Experimentally, YBiO3 (defective fluorite-type cubic, Fm-3m) has a smallest direct gap of 3.6 eV (film, spectroscopic ellipsometry and optical transmission). DFT-HSE06 gives the (0001) surface of YBiO3 (R-3) (9.8 Å film) a theoretical min. direct gap of 3.868 eV.
PBEsol+D3 predicts that the (100) surface of Al₅P₂AsSb₂ (Imm2, no. 44) (8.2 Å slab) has a theoretical min. direct gap of 1.096 eV.
DFT-HSE06 predicts that BaCdO2 (Pnma) has a theoretical min. direct gap of 2.420 eV.
DFT-HSE06 gives the (010) surface of Sn₂SrSe₃ (Pmc2₁, no. 26) (11.0 Å slab) a theoretical min. direct gap of 1.699 eV.